Relaxed structures from a DFT study of Pd on Y's site in Y3Al5O12 (Ia-3d)

They can include metastable forms and reference structures, such as a clean host or a free molecule. Learned potentials proposed many of the starting structures, and made any amorphous part.

A periodic cell (Al20O48PdY11, atomic moments summing to 1 μB), relaxed in r2SCAN with forces of up to 0.20 eV/Å left:
80
Lattice="6.0052 6.0052 -6.0052 6.0052 6.0052 6.0052 6.0052 -6.0052 -6.0052" pbc="T T T"
O 11.816 0.659 -10.162
Al 10.587 0.008 -9.038
O 13.242 2.566 -8.638
O 9.427 1.2 -8.436
Al 12.003 3.041 -7.52
O 8.426 3.344 -7.262
O 7.795 -0.364 -6.65
O 6.606 -4.2 -6.41
O 11.41 1.794 -6.416
O 12.606 4.237 -6.366
Al 9.021 -1.501 -6.057
Al 9.026 4.494 -6.061
Y 9.015 1.503 -6.036
Y 15.025 4.52 -6.035
O 6.599 1.782 -5.704
O 7.786 5.609 -5.575
O 10.259 -0.372 -5.5
O 13.8 6.384 -5.42
O 8.423 -2.621 -4.833
O 14.428 2.677 -4.811
O 9.621 3.389 -4.817
Al 5.996 2.981 -4.551
Y 6.05 -2.975 -4.516
Y 12.01 3.007 -4.524
O 6.39 -0.593 -4.249
O 12.357 0.629 -4.221
O 11.604 5.411 -4.226
O 8.676 1.191 -3.66
O 9.214 7.14 -3.681
O 15.431 4.819 -3.633
O 4.782 2.39 -3.411
O 7.234 3.456 -3.434
O 13.234 8.4 -3.403
Al 8.971 2.996 -3.051
Al 8.975 -2.979 -3.016
Y 4.505 0.008 -3.034
Al 7.52 0.007 -3.033
Y 10.517 0.015 -3.033
Pd 7.516 6.009 -3.036
Al 10.441 6.011 -3.034
Y 13.516 6.014 -3.029
O 4.787 -2.376 -2.659
O 10.775 2.464 -2.653
O 13.235 3.626 -2.661
O 8.68 -1.174 -2.405
O 2.627 1.223 -2.431
O 9.216 4.879 -2.388
O 5.809 5.362 -1.907
O 6.39 0.606 -1.817
O 11.6 6.611 -1.839
Y 6.048 2.988 -1.56
Al 12.01 3.029 -1.525
Y 12.013 9.011 -1.537
O 3.633 3.383 -1.263
O 8.424 2.633 -1.235
O 9.621 8.637 -1.247
O 4.233 -0.369 -0.649
O 10.261 0.387 -0.566
O 7.787 6.413 -0.492
O 11.391 4.242 -0.407
Y 2.968 1.483 -0.051
Al 0.045 -0.011 -0.044
Al 5.997 0.005 -0.021
Al 9.021 1.514 -0.008
Y 8.977 4.533 -0.011
Al 6.049 6.028 -0.02
Al 12.002 6.013 -0.041
Al 9.026 7.53 -0.004
O 5.388 1.777 0.345
O 6.603 4.21 0.342
O 11.408 10.232 0.349
O 10.238 6.386 0.587
O 9.636 2.635 1.204
Al 6.004 2.989 1.466
O 8.633 4.794 2.369
O 4.765 3.549 2.593
Al 9.027 3.001 2.975
Al 7.506 6.01 2.971
Al 9.026 9.023 2.97
O 6.35 5.386 4.157

A periodic cell (Al20O48PdY11, charge +2, atomic moments summing to 0.9 μB), relaxed in r2SCAN with forces of up to 0.13 eV/Å left:
80
Lattice="6.0052 6.0052 -6.0052 6.0052 6.0052 6.0052 6.0052 -6.0052 -6.0052" pbc="T T T"
O 11.825 0.613 -10.165
Al 10.569 0.01 -9.027
O 13.287 2.187 -8.609
O 9.44 1.204 -8.415
Al 12.029 2.929 -7.504
O 8.461 3.347 -7.259
O 7.8 -0.348 -6.617
O 6.599 -4.205 -6.411
O 11.395 1.763 -6.361
O 12.638 4.187 -6.412
Al 9.064 4.49 -6.063
Al 9.007 -1.497 -6.011
Y 9.018 1.513 -6.012
Y 15.021 4.516 -6.036
O 6.628 1.837 -5.636
O 7.776 5.608 -5.619
O 10.244 -0.376 -5.42
O 13.804 6.375 -5.431
O 8.408 -2.654 -4.798
O 14.465 2.677 -4.791
O 9.618 3.418 -4.782
Y 6.053 -2.958 -4.549
Y 12.044 3.028 -4.516
Al 6.024 3.098 -4.545
O 6.407 -0.6 -4.249
O 12.397 0.625 -4.199
O 11.629 5.399 -4.223
O 9.216 7.07 -3.731
O 8.631 1.265 -3.601
O 15.446 4.82 -3.633
O 4.877 2.449 -3.376
O 7.275 3.839 -3.434
O 13.265 8.4 -3.396
Al 3.054 -3.021 -3.021
Y 4.551 0.01 -3.022
Al 7.517 0.012 -3.024
Y 10.505 0.016 -3.021
Al 3.053 3.041 -3.021
Al 9.024 3.054 -3.019
Pd 7.463 6.02 -3.016
Al 10.48 6.015 -3.023
Y 13.535 6.016 -3.023
Al 9.026 8.983 -3.025
O 4.879 -2.429 -2.668
O 10.788 2.486 -2.648
O 13.265 3.63 -2.647
O 8.633 -1.24 -2.447
O 2.68 1.239 -2.433
O 9.23 4.947 -2.312
O 5.815 5.413 -1.88
O 6.407 0.621 -1.798
O 11.627 6.633 -1.822
Y 6.051 2.98 -1.494
Al 12.032 3.04 -1.526
Y 12.044 9.002 -1.53
O 9.618 8.617 -1.262
O 8.409 2.673 -1.244
O 3.657 3.421 -1.237
O 4.252 -0.368 -0.649
O 10.243 0.396 -0.619
O 11.401 4.249 -0.403
O 7.776 6.423 -0.439
Y 2.998 1.502 -0.081
Al 6.018 -0.009 -0.024
Al 9.007 1.518 -0.032
Y 9.002 4.521 0.045
Al 6.023 6.018 0.043
Al 12.021 6.035 -0.018
Al 9.063 7.542 0.016
O 11.396 10.266 0.316
O 5.393 1.776 0.362
O 6.603 4.226 0.369
O 10.252 6.39 0.609
O 9.665 2.604 1.199
Al 6.028 2.981 1.486
O 8.686 4.784 2.398
O 4.78 3.528 2.607
Al 7.556 6.015 2.983
O 6.386 5.401 4.157
Al 6.023 6.013 5.922

A periodic cell (Al20O48PdY11, charge +3), relaxed in HSE06 with forces of up to 0.18 eV/Å left:
80
Lattice="6.0052 6.0052 -6.0052 6.0052 6.0052 6.0052 6.0052 -6.0052 -6.0052" pbc="T T T"
O 11.545 0.691 -10.389
Al 10.607 0.044 -9.077
Al 9.057 -2.947 -9.028
Al 9.004 3.002 -9.003
O 13.174 2.269 -8.635
O 9.425 1.218 -8.401
Al 11.954 2.968 -7.494
O 8.403 3.381 -7.144
O 7.795 -0.374 -6.604
O 6.679 -4.284 -6.396
O 11.412 1.743 -6.373
O 12.557 4.2 -6.381
Y 14.94 4.532 -6.055
Al 8.997 -1.498 -5.989
Al 11.992 0.01 -5.994
Y 9.002 1.466 -6.038
Al 11.967 5.999 -5.968
Al 9.073 4.383 -5.866
O 6.546 1.791 -5.693
O 10.237 -0.378 -5.436
O 13.75 6.378 -5.404
O 8.407 -2.675 -4.792
O 14.477 2.671 -4.804
O 9.771 3.245 -4.76
Al 5.909 3.035 -4.648
O 7.764 5.02 -4.58
Y 5.97 -3.06 -4.532
Y 12.072 2.967 -4.501
O 6.354 -0.604 -4.226
O 12.419 0.592 -4.235
O 11.622 5.381 -4.201
O 7.397 3.786 -3.889
O 8.602 1.221 -3.593
O 15.438 4.82 -3.59
O 9.28 7.15 -3.492
O 4.897 2.468 -3.36
O 13.226 8.417 -3.361
Y 10.494 -0.017 -3.05
Al 9.016 -2.964 -3.01
Y 4.503 -0.032 -3.032
Al 7.462 0 -2.999
Al 9.112 2.937 -3.021
Al 10.513 5.95 -2.977
Y 13.546 6.002 -2.999
O 4.793 -2.398 -2.652
O 10.834 2.405 -2.606
O 13.271 3.607 -2.638
Pd 7.733 6.274 -2.606
O 8.587 -1.24 -2.432
O 2.694 1.248 -2.418
O 9.224 4.828 -2.365
O 5.932 5.472 -1.928
O 6.307 0.584 -1.767
O 11.63 6.573 -1.792
Y 6.021 2.971 -1.48
Al 12.072 2.993 -1.501
Y 12.014 9.008 -1.543
O 8.323 2.669 -1.302
O 9.62 8.674 -1.252
O 3.661 3.405 -1.207
O 10.085 0.41 -0.735
O 7.838 6.498 -0.672
O 4.058 -0.335 -0.465
O 11.402 4.178 -0.377
Al 11.74 0.074 -0.076
Y 3.007 1.592 -0.117
Al 8.91 1.528 -0.044
Y 9.002 4.495 0.039
Al 12.014 5.986 -0.009
Al 9.122 7.577 0.005
O 6.624 4.246 0.335
O 11.318 10.275 0.277
O 5.374 1.822 0.367
O 10.202 6.35 0.619
O 9.544 2.654 1.163
Al 6.025 3.029 1.493
O 8.633 4.794 2.422
O 4.787 3.61 2.611
Al 7.527 6.031 3.03
O 6.38 5.456 4.257

A periodic cell (Al20O48PdY11, charge +2, net moment 1 μB), relaxed in HSE06 with forces of up to 0.16 eV/Å left:
80
Lattice="6.0052 6.0052 -6.0052 6.0052 6.0052 6.0052 6.0052 -6.0052 -6.0052" pbc="T T T"
O 11.846 0.611 -10.146
Al 10.521 0.032 -9.062
Al 9.013 2.984 -9.001
O 13.169 2.295 -8.514
O 9.393 1.204 -8.421
Al 11.899 3.023 -7.424
O 8.439 3.326 -7.23
O 7.778 -0.378 -6.592
O 6.589 -4.195 -6.378
O 11.377 1.784 -6.312
O 12.601 4.208 -6.346
Al 8.985 -1.529 -5.983
Al 5.997 0.025 -5.996
Y 8.981 1.488 -5.988
Al 9.027 4.487 -6.029
Y 15.024 4.501 -5.984
Al 12.002 6.006 -5.993
Al 11.967 0.013 -5.929
O 6.615 1.818 -5.61
O 7.806 5.632 -5.626
O 10.208 -0.39 -5.39
O 13.797 6.356 -5.389
O 8.391 -2.689 -4.752
O 14.431 2.631 -4.791
O 9.591 3.366 -4.776
Y 6.015 -2.963 -4.539
Y 12.01 3.02 -4.478
Al 6.051 3.075 -4.481
O 6.363 -0.624 -4.219
O 12.397 0.607 -4.221
O 11.598 5.434 -4.192
O 8.623 1.197 -3.591
O 15.417 4.808 -3.617
O 9.094 7.081 -3.459
O 4.842 2.428 -3.354
O 13.234 8.408 -3.379
O 7.26 3.707 -3.298
Y 4.513 0.014 -2.991
Al 7.488 -0.017 -2.999
Y 10.499 -0.016 -2.999
Al 8.979 2.943 -3.013
Al 3.029 3.012 -2.998
Y 13.509 6.008 -2.997
Al 10.483 6.058 -2.994
Al 9.042 9.019 -2.981
O 4.817 -2.401 -2.656
Pd 7.274 6.37 -2.674
O 10.782 2.413 -2.631
O 13.229 3.623 -2.645
O 8.608 -1.251 -2.404
O 2.648 1.217 -2.4
O 9.518 4.694 -2.283
O 6.38 0.613 -1.78
O 5.707 5.574 -1.802
O 11.618 6.645 -1.787
Y 6.034 2.94 -1.487
Al 12.012 3.014 -1.512
Y 12.046 9.021 -1.489
O 8.403 2.629 -1.184
O 3.625 3.391 -1.209
O 9.62 8.653 -1.22
O 7.842 6.374 -0.698
O 4.248 -0.384 -0.621
O 10.246 0.358 -0.557
O 11.367 4.231 -0.394
Al 0.069 -0.027 -0.053
Y 2.951 1.457 -0.043
Al 9.01 1.481 0.01
Al 9.06 7.529 0.001
Y 8.982 4.467 0.1
O 5.368 1.777 0.399
O 6.59 4.234 0.352
O 11.424 10.246 0.371
O 10.205 6.355 0.616
O 9.654 2.599 1.227
Al 6.01 2.996 1.5
O 8.652 4.785 2.401
O 4.775 3.538 2.633
Al 7.518 6.003 3.006
O 6.332 5.382 4.152

A periodic cell (Al20O48PdY11, net moment 1 μB), relaxed in HSE06 with forces of up to 0.11 eV/Å left:
80
Lattice="6.0052 6.0052 -6.0052 6.0052 6.0052 6.0052 6.0052 -6.0052 -6.0052" pbc="T T T"
O 11.672 0.674 -10.287
Al 10.61 0.034 -9.059
O 13.201 2.418 -8.598
O 9.417 1.196 -8.421
Al 11.964 3.028 -7.482
O 8.415 3.335 -7.238
O 7.795 -0.385 -6.611
O 6.613 -4.197 -6.423
O 11.398 1.799 -6.357
O 12.604 4.223 -6.359
Al 9.012 -1.523 -6.012
Al 12.021 0.021 -5.981
Y 9.004 1.49 -6.013
Al 9.007 4.49 -6.031
Y 15.031 4.516 -5.99
Al 6.038 5.994 -6
Al 11.995 6.005 -6.001
O 6.594 1.768 -5.684
O 7.8 5.638 -5.568
O 10.244 -0.383 -5.459
O 13.799 6.359 -5.384
O 8.413 -2.664 -4.788
O 14.423 2.669 -4.776
O 9.606 3.365 -4.807
Y 6.002 -3.045 -4.528
Al 5.993 2.968 -4.527
Y 11.997 3.019 -4.505
O 6.375 -0.614 -4.22
O 12.369 0.614 -4.204
O 11.598 5.403 -4.201
O 8.677 1.167 -3.636
O 15.442 4.812 -3.588
O 9.224 7.165 -3.483
O 4.774 2.373 -3.384
O 7.204 3.404 -3.385
O 13.223 8.397 -3.381
Al 8.999 -2.968 -2.983
Y 4.509 -0.006 -3.006
Al 7.505 0 -3.014
Y 10.507 0.004 -2.996
Al 3.023 3.018 -3.001
Al 8.954 2.997 -3.03
Al 10.448 5.948 -2.976
Y 13.527 6.006 -3.001
Al 15.019 8.996 -3.011
O 4.792 -2.397 -2.653
O 13.228 3.63 -2.652
Pd 7.6 6.334 -2.661
O 10.777 2.443 -2.649
O 8.635 -1.215 -2.395
O 2.631 1.212 -2.401
O 9.236 4.802 -2.375
O 5.867 5.526 -1.866
O 6.381 0.604 -1.792
O 11.613 6.575 -1.805
Y 6.055 2.984 -1.542
Al 12.006 3.023 -1.523
Y 12.019 9.005 -1.513
O 8.405 2.613 -1.202
O 3.634 3.377 -1.227
O 9.615 8.655 -1.202
O 4.228 -0.38 -0.625
O 10.222 0.362 -0.615
O 7.814 6.437 -0.507
O 11.385 4.211 -0.374
Y 2.954 1.467 -0.038
Al 9.01 1.489 0.006
Y 8.99 4.49 -0.006
Al 12.008 5.991 -0.008
Al 9.067 7.546 0.05
O 6.602 4.219 0.349
O 5.377 1.774 0.374
O 11.401 10.205 0.357
O 10.228 6.357 0.613
O 9.606 2.642 1.205
Al 6.003 2.992 1.483
O 8.638 4.792 2.394
O 4.774 3.561 2.623
Al 7.505 5.999 3.007
O 6.342 5.375 4.179

A periodic cell (Al20O48PdY11, charge -1, net moment 2 μB), relaxed in HSE06:
80
Lattice="6.0052 6.0052 -6.0052 6.0052 6.0052 6.0052 6.0052 -6.0052 -6.0052" pbc="T T T"
O 11.629 0.654 -10.28
Al 10.579 0.006 -9.037
O 13.221 2.495 -8.611
O 9.397 1.2 -8.428
Al 11.982 3.032 -7.489
O 8.414 3.335 -7.234
O 7.8 -0.373 -6.621
O 6.616 -4.205 -6.403
O 11.4 1.799 -6.369
O 12.61 4.222 -6.353
Al 9.009 -1.515 -6.018
Al 12.008 -0.001 -6.001
Y 9.009 1.491 -6.01
Al 9.01 4.492 -6.031
Y 15.029 4.511 -6
Al 6.033 5.995 -5.994
O 6.601 1.775 -5.675
O 7.795 5.629 -5.566
O 10.225 -0.379 -5.42
O 13.807 6.363 -5.391
O 8.4 -2.637 -4.798
O 14.416 2.658 -4.787
O 9.619 3.364 -4.812
Y 6.009 -3.048 -4.513
Al 6.005 2.978 -4.518
Y 11.998 3.011 -4.498
O 6.375 -0.597 -4.219
O 12.368 0.609 -4.213
O 11.62 5.411 -4.212
O 8.671 1.182 -3.634
O 15.407 4.798 -3.599
O 9.345 7.227 -3.601
O 4.777 2.385 -3.384
O 7.221 3.439 -3.381
O 13.22 8.394 -3.378
Al 9.013 -2.996 -3.006
Y 4.503 -0.001 -3.005
Al 7.515 0 -3.013
Y 10.511 0.004 -3.001
Al 3.011 3.006 -2.999
Al 8.982 3.015 -3.016
Al 10.445 5.978 -2.999
Y 13.514 6.002 -3.008
Pd 7.514 6.309 -2.697
O 4.786 -2.398 -2.646
O 10.8 2.393 -2.645
O 13.22 3.62 -2.647
O 8.653 -1.208 -2.396
O 2.63 1.209 -2.415
O 9.387 4.737 -2.353
O 6.38 0.589 -1.796
O 5.674 5.409 -1.784
O 11.624 6.587 -1.805
Y 6.036 3.025 -1.539
Al 12.006 3.01 -1.513
Y 12.012 9.005 -1.513
O 8.401 2.608 -1.204
O 3.605 3.357 -1.218
O 9.621 8.646 -1.206
O 4.233 -0.379 -0.619
O 10.222 0.36 -0.613
O 7.8 6.407 -0.51
O 11.416 4.206 -0.356
Al 6 0.005 0.001
Y 2.974 1.466 0.02
Al 9.015 1.492 0.005
Y 9.007 4.499 -0.045
Al 12.01 5.994 -0.011
Al 9.04 7.527 0.028
O 5.406 1.787 0.352
O 6.617 4.212 0.363
O 11.401 10.203 0.359
O 10.23 6.365 0.603
O 9.603 2.649 1.201
Al 6.007 2.993 1.485
O 8.639 4.79 2.403
O 4.792 3.591 2.621
Al 9.011 2.993 2.989
Al 7.501 5.998 3.001
O 6.346 5.377 4.184

A periodic cell (Al20O48PdY11, charge -2, net moment 1 μB), relaxed in HSE06:
80
Lattice="6.0052 6.0052 -6.0052 6.0052 6.0052 6.0052 6.0052 -6.0052 -6.0052" pbc="T T T"
O 11.491 0.623 -10.312
Al 10.562 -0.028 -8.98
O 13.266 2.571 -8.592
O 9.389 1.203 -8.419
Al 12.011 3.029 -7.484
O 8.423 3.332 -7.231
O 7.822 -0.369 -6.614
O 6.607 -4.221 -6.398
O 11.402 1.805 -6.37
O 12.613 4.227 -6.336
Al 9.035 -1.503 -6.012
Al 6.021 -0.013 -6.003
Y 9.026 1.486 -6.003
Al 9.024 4.48 -6.034
Y 15.028 4.511 -5.994
O 6.616 1.78 -5.667
O 7.769 5.588 -5.576
O 10.228 -0.366 -5.38
O 13.82 6.37 -5.386
O 8.424 -2.612 -4.788
O 14.42 2.663 -4.784
O 9.633 3.367 -4.809
Y 6.041 -3.053 -4.491
Al 6.01 2.978 -4.512
Y 12.009 2.999 -4.489
O 6.391 -0.59 -4.21
O 12.362 0.625 -4.195
O 11.647 5.414 -4.207
O 8.674 1.191 -3.63
O 15.383 4.783 -3.581
O 9.544 7.308 -3.628
Pd 7.515 6.518 -3.518
O 4.779 2.393 -3.377
O 7.232 3.432 -3.386
O 13.22 8.387 -3.369
Y 4.51 0.004 -3.008
Al 7.528 0.005 -3
Y 10.518 0.012 -3.016
Al 3.004 2.999 -2.991
Al 8.994 3.035 -3.001
Al 10.473 5.976 -2.976
Y 13.52 6.002 -3
O 4.798 -2.405 -2.635
O 10.808 2.376 -2.637
O 13.214 3.611 -2.635
O 8.677 -1.19 -2.378
O 2.633 1.207 -2.414
O 9.485 4.707 -2.33
O 6.381 0.572 -1.792
O 11.657 6.582 -1.782
O 5.545 5.332 -1.706
Al 12 3.008 -1.501
Y 6.036 3.082 -1.535
Y 12.014 8.995 -1.509
O 8.398 2.613 -1.205
O 3.576 3.331 -1.201
O 9.641 8.648 -1.192
O 4.228 -0.37 -0.6
O 10.212 0.367 -0.631
O 7.799 6.388 -0.431
O 11.454 4.202 -0.329
Y 8.995 4.537 -0.08
Al 6.01 0.016 0.007
Al 11.995 -0.012 -0.024
Y 2.984 1.484 0.047
Al 9.021 1.508 0.01
Al 6.037 6.002 -0.033
Al 9.02 7.514 0.023
O 5.431 1.799 0.333
O 6.632 4.206 0.388
O 11.394 10.198 0.358
O 10.252 6.379 0.609
O 9.599 2.668 1.202
Al 6.01 2.99 1.493
O 8.648 4.792 2.429
O 4.819 3.632 2.635
Al 3.036 3.025 3.013
Al 9.02 2.994 2.986
Al 7.502 6.001 2.997
O 6.353 5.379 4.191

A periodic cell (Al20O48PdY11, charge -3), relaxed in HSE06 with forces of up to 0.12 eV/Å left:
80
Lattice="6.0052 6.0052 -6.0052 6.0052 6.0052 6.0052 6.0052 -6.0052 -6.0052" pbc="T T T"
O 11.54 0.682 -10.304
Al 9.014 -2.978 -8.99
Al 10.587 0.027 -9.009
O 13.236 2.588 -8.628
O 9.38 1.234 -8.437
Al 12.013 3.028 -7.496
O 8.406 3.344 -7.233
O 7.812 -0.355 -6.634
O 6.619 -4.2 -6.399
O 11.373 1.818 -6.366
O 12.617 4.221 -6.337
Al 9.011 -1.5 -6.019
Al 11.979 0.004 -5.975
Y 9.022 1.497 -6.026
Al 9.013 4.5 -6.034
Y 15.028 4.531 -6.002
Al 6.033 6.012 -5.964
O 6.604 1.781 -5.688
O 7.798 5.635 -5.598
O 10.194 -0.366 -5.357
O 13.824 6.382 -5.396
O 8.389 -2.604 -4.802
O 14.437 2.709 -4.767
O 9.64 3.356 -4.832
Y 6.023 -3.078 -4.479
Al 6.008 2.969 -4.523
Y 11.992 3.012 -4.488
O 6.379 -0.562 -4.219
O 12.313 0.633 -4.156
O 11.652 5.454 -4.24
O 9.533 7.336 -3.721
O 8.675 1.18 -3.639
O 15.393 4.819 -3.582
O 4.786 2.412 -3.371
O 7.258 3.383 -3.422
O 13.204 8.399 -3.376
Y 4.503 0.012 -3.006
Al 7.525 -0.004 -3.009
Y 10.508 -0.003 -2.978
Al 9.02 2.976 -3.021
Al 10.442 6.016 -3.022
Y 13.51 6.019 -3.012
Al 8.996 8.982 -3.009
O 4.78 -2.39 -2.629
O 10.827 2.305 -2.632
O 13.194 3.637 -2.642
O 8.666 -1.192 -2.372
O 2.628 1.224 -2.438
O 9.71 4.563 -2.389
Pd 7.783 5.786 -2.414
O 6.385 0.564 -1.801
O 11.634 6.598 -1.803
O 5.451 5.36 -1.657
Al 11.985 3.02 -1.501
Y 6.075 3.145 -1.545
Y 12.004 9.016 -1.516
O 8.403 2.603 -1.219
O 3.559 3.343 -1.207
O 9.625 8.653 -1.193
O 4.239 -0.372 -0.617
O 10.219 0.371 -0.61
O 11.456 4.21 -0.318
O 7.727 6.463 -0.224
Y 8.97 4.57 -0.131
Al 6.014 0.027 -0.012
Al 9.028 1.52 0.012
Al 12.013 5.994 -0.014
Al 9.024 7.547 0.049
Y 2.991 1.479 0.062
O 5.45 1.819 0.292
O 6.603 4.224 0.411
O 11.4 10.205 0.371
O 10.245 6.392 0.594
O 9.576 2.698 1.192
Al 5.982 2.988 1.49
O 8.634 4.808 2.436
O 4.801 3.632 2.638
Al 9.005 3.019 2.978
Al 7.486 6.014 3.007
O 6.349 5.373 4.203

A periodic cell (Al20O48PdY11, charge -1), relaxed in HSE06:
80
Lattice="6.0052 6.0052 -6.0052 6.0052 6.0052 6.0052 6.0052 -6.0052 -6.0052" pbc="T T T"
O 11.595 0.609 -10.239
Al 10.557 -0.029 -8.944
O 13.257 2.429 -8.627
O 9.392 1.216 -8.413
Al 12.005 2.988 -7.495
O 8.412 3.368 -7.208
O 7.81 -0.355 -6.618
O 6.587 -4.218 -6.39
O 11.39 1.793 -6.367
O 12.607 4.207 -6.369
Al 9.024 -1.484 -6.007
Y 9.016 1.497 -5.998
Al 9.013 4.494 -5.989
Y 15.008 4.511 -5.991
O 6.602 1.783 -5.668
O 10.219 -0.362 -5.363
O 7.761 5.625 -5.429
O 13.795 6.372 -5.392
O 8.427 -2.616 -4.788
O 14.416 2.669 -4.784
O 9.628 3.366 -4.793
Y 6 -2.952 -4.533
Al 5.999 2.981 -4.51
Y 12.001 2.996 -4.497
O 6.383 -0.597 -4.219
O 12.353 0.619 -4.186
O 11.627 5.412 -4.217
Pd 7.506 6.7 -3.696
O 8.665 1.185 -3.62
O 15.386 4.808 -3.595
O 9.423 7.238 -3.61
O 4.766 2.4 -3.375
O 7.223 3.432 -3.388
O 13.229 8.396 -3.367
Al 3.016 -2.999 -3.011
Y 4.501 0.02 -3.02
Al 7.512 0.008 -2.999
Y 10.51 0.018 -3.019
Al 8.981 3.027 -2.994
Al 15.008 3.02 -3.006
Al 10.462 5.944 -2.972
Y 13.511 6.014 -3.009
O 4.816 -2.403 -2.642
O 10.799 2.363 -2.638
O 13.208 3.618 -2.645
O 8.646 -1.21 -2.385
O 2.624 1.22 -2.403
O 9.46 4.699 -2.329
O 6.36 0.572 -1.794
O 11.637 6.6 -1.803
O 5.554 5.334 -1.694
Al 11.994 3.006 -1.516
Y 6.04 3.094 -1.539
Y 12.015 8.995 -1.506
O 8.382 2.61 -1.2
O 3.567 3.366 -1.216
O 9.62 8.651 -1.2
O 4.193 -0.36 -0.598
O 10.205 0.367 -0.591
O 11.445 4.221 -0.361
O 7.79 6.393 -0.427
Y 8.974 4.544 -0.088
Al 5.992 0.01 -0.002
Al 11.971 -0.011 -0.037
Y 3.007 1.53 -0.049
Al 8.999 1.513 0.018
Al 6.032 5.999 -0.022
Al 12.015 6.011 -0.015
Al 9.014 7.516 0.024
O 5.395 1.8 0.342
O 6.631 4.204 0.395
O 11.398 10.21 0.358
O 10.247 6.381 0.605
O 9.617 2.662 1.205
Al 6.014 2.987 1.491
O 8.652 4.798 2.433
O 4.808 3.596 2.638
Al 3.042 3.042 3.016
Al 7.501 6.004 2.997
O 6.367 5.39 4.214

A periodic cell (Al20O48PdY11, charge +1, net moment 2 μB), relaxed in HSE06:
80
Lattice="6.0052 6.0052 -6.0052 6.0052 6.0052 6.0052 6.0052 -6.0052 -6.0052" pbc="T T T"
O 11.797 0.668 -10.153
Al 10.576 0.014 -9.027
Al 9.022 2.989 -9.01
O 13.23 2.393 -8.582
O 9.413 1.192 -8.413
Al 11.965 3.008 -7.471
O 8.423 3.34 -7.23
O 7.787 -0.375 -6.617
O 6.604 -4.203 -6.389
O 11.39 1.782 -6.357
O 12.601 4.213 -6.357
Al 9.002 -1.514 -6.017
Al 12.011 0.016 -5.982
Y 8.995 1.492 -6.007
Al 9.015 4.49 -6.019
Y 15.028 4.514 -5.994
Al 6.055 5.986 -6.022
Al 11.994 6.003 -6.002
O 6.591 1.778 -5.673
O 10.24 -0.383 -5.457
O 7.795 5.629 -5.517
O 13.796 6.36 -5.393
O 8.41 -2.651 -4.784
O 14.424 2.656 -4.795
O 9.606 3.368 -4.789
Y 6.025 -2.975 -4.526
Al 5.997 2.986 -4.521
Y 11.998 3.016 -4.495
O 6.367 -0.609 -4.224
O 12.382 0.604 -4.219
O 11.592 5.403 -4.199
O 8.666 1.175 -3.626
O 15.434 4.812 -3.604
O 9.183 7.135 -3.56
O 4.784 2.38 -3.38
O 7.217 3.471 -3.382
O 13.233 8.398 -3.379
Al 9.011 -2.973 -2.989
Y 4.504 0.004 -3.002
Al 7.501 -0.003 -3.013
Y 10.511 0.001 -3.002
Al 3.02 3.009 -3.007
Al 8.956 2.983 -3.026
Al 10.447 5.985 -2.991
Y 13.514 6.004 -3.006
Pd 7.514 6.219 -2.803
O 4.812 -2.401 -2.65
O 13.228 3.618 -2.65
O 10.771 2.449 -2.637
O 8.637 -1.216 -2.398
O 2.631 1.213 -2.4
O 9.21 4.872 -2.344
O 5.841 5.451 -1.882
O 6.378 0.603 -1.792
O 11.607 6.601 -1.814
Y 6.044 2.965 -1.531
Al 12.009 3.016 -1.513
Y 12.025 9.009 -1.512
O 8.413 2.623 -1.203
O 3.63 3.385 -1.228
O 9.629 8.657 -1.223
O 4.22 -0.375 -0.622
O 10.248 0.367 -0.557
O 7.788 6.439 -0.603
O 11.382 4.221 -0.384
Y 2.966 1.477 -0.043
Al 9.011 1.493 0.011
Y 8.988 4.488 0.024
Al 11.998 6.005 -0.017
Al 9.055 7.546 0.007
O 6.607 4.224 0.347
O 5.379 1.776 0.38
O 11.414 10.225 0.365
O 10.204 6.36 0.599
O 9.636 2.623 1.216
Al 6.013 2.994 1.485
O 8.647 4.786 2.392
O 4.777 3.557 2.618
Al 7.514 5.998 2.999
O 6.355 5.387 4.182

A periodic cell (Al20O48PdY11, charge +3, net moment 2 μB), relaxed in HSE06 with forces of up to 0.16 eV/Å left:
80
Lattice="6.0052 6.0052 -6.0052 6.0052 6.0052 6.0052 6.0052 -6.0052 -6.0052" pbc="T T T"
O 11.741 0.661 -10.24
Al 9.046 -2.954 -9.033
Al 10.572 0.021 -9.039
O 13.218 2.392 -8.6
O 9.422 1.218 -8.414
Al 11.954 3 -7.479
O 8.418 3.372 -7.15
O 7.792 -0.362 -6.622
O 6.669 -4.29 -6.352
O 11.419 1.746 -6.389
O 12.554 4.217 -6.356
Al 9.002 -1.482 -6.005
Y 9.01 1.463 -6.034
Y 14.939 4.524 -6.045
Al 11.963 6.005 -5.965
Al 9.101 4.367 -5.878
O 6.546 1.782 -5.707
O 10.248 -0.372 -5.446
O 13.747 6.388 -5.403
O 8.405 -2.636 -4.798
O 14.469 2.664 -4.809
O 9.791 3.235 -4.761
Al 5.898 3.002 -4.649
O 7.756 4.921 -4.602
Y 6.007 -2.964 -4.515
Y 12.074 2.959 -4.492
O 6.362 -0.597 -4.226
O 12.404 0.593 -4.214
O 11.605 5.405 -4.203
O 7.404 3.709 -3.884
O 8.615 1.223 -3.589
O 15.424 4.825 -3.615
O 9.189 7.133 -3.598
O 4.882 2.457 -3.359
O 13.23 8.423 -3.366
Al 3.006 -2.995 -3.003
Al 9.008 -2.955 -3.004
Y 4.493 -0.014 -3.045
Al 7.469 0.01 -2.992
Y 10.498 -0.009 -3.048
Al 9.133 2.948 -3.008
Al 10.46 5.974 -2.999
Y 13.512 6.011 -3.007
Pd 7.544 6.279 -2.806
O 4.796 -2.379 -2.644
O 10.843 2.372 -2.591
O 13.265 3.602 -2.632
O 8.609 -1.212 -2.412
O 2.681 1.25 -2.409
O 9.268 4.809 -2.369
O 5.88 5.419 -1.945
O 6.302 0.586 -1.77
O 11.6 6.598 -1.816
Y 6.026 2.962 -1.481
Al 12.073 2.98 -1.489
Y 12.01 9 -1.545
O 8.333 2.656 -1.292
O 9.622 8.66 -1.254
O 3.66 3.413 -1.217
O 10.127 0.412 -0.635
O 7.803 6.449 -0.643
O 4.053 -0.329 -0.47
O 11.423 4.188 -0.379
Al 11.793 0.05 -0.07
Y 3.016 1.603 -0.096
Al 8.918 1.538 -0.021
Y 8.996 4.511 -0.003
Al 6.027 6.023 0.011
Al 12.001 5.998 -0.029
Al 9.065 7.546 -0.021
O 6.621 4.234 0.331
O 11.334 10.277 0.301
O 5.366 1.825 0.366
O 10.204 6.359 0.604
O 9.59 2.648 1.177
Al 6.023 3.03 1.492
O 8.633 4.796 2.418
O 4.781 3.597 2.612
Al 7.527 6.027 3.03
O 6.39 5.448 4.268
